With DFT-HSE06, we obtain for tetragonal CsPb2F5 (I4/mmm) a calculated smallest direct gap of 4.819 eV. Calculations on rhombohedral SrC6 (R-3m) with DFT-PBEsol yield a density of states within about 0.2 eV of the Fermi level of 0.229 states/eV per atom, a shear modulus (Hill average) of 96.77 GPa, a Young's modulus (Hill average) of 238.7 GPa, an elastic constant C11 of 687.4 GPa, an elastic constant C12 of 94.52 GPa and an elastic constant C13 of 30.47 GPa. With DFT-r2SCAN, we obtain for trigonal LaZrZn2Sb2 (P-3m1) an energy of formation of -0.5 eV per atom. Calculations on HfZrGe (P4/nmm) with DFT-PBEsol (remark: without LO-TO splitting) yield a top optical phonon of 263 cm⁻¹. Calculations on orthorhombic AlNb2C2 (Immm) with MACE-MPA-0 (machine-learned potential) yield a lowest optical phonon at the zone centre (negative if imaginary) of 139.9 cm⁻¹. Calculations on hexagonal HfTiAsP (P-6m2) with rSCAN yield a density of states within about 0.2 eV of the Fermi level of 0.305 states/eV per atom. Calculations on monoclinic AuSbS2 (Pm) with HSE06+D3 yield a mean distance from the Sb site to its 4 nearest neighbours of 2.431 Å. Calculations on Cu2PdZn4 (I4/mmm) with r2SCAN+SOC yield a volume of 14 Å³ per atom. Calculations on RbBeSb (P-6m2) with DFT-r2SCAN yield a mean electron mass of 0.48 electron masses. With r2SCAN+SOC, we obtain for tetragonal BaMgPtGe2 (I-4m2) a density of states within about 0.2 eV of the Fermi level of 0.393 states/eV per atom. Calculations on tetragonal Sn2GeSi (P-4m2) (at 8 GPa) with r2SCAN0 yield a calculated smallest direct gap of 1.610 eV. Experimentally, unstrained CoFe (Pm-3m) has a volume of 11.66 Å³/atom (diffraction). With DFT-PBEsol, we obtain for B2 CoFe (Pm-3m) (-2% biaxial strain parallel to (111)) a volume of 11 Å³ per atom.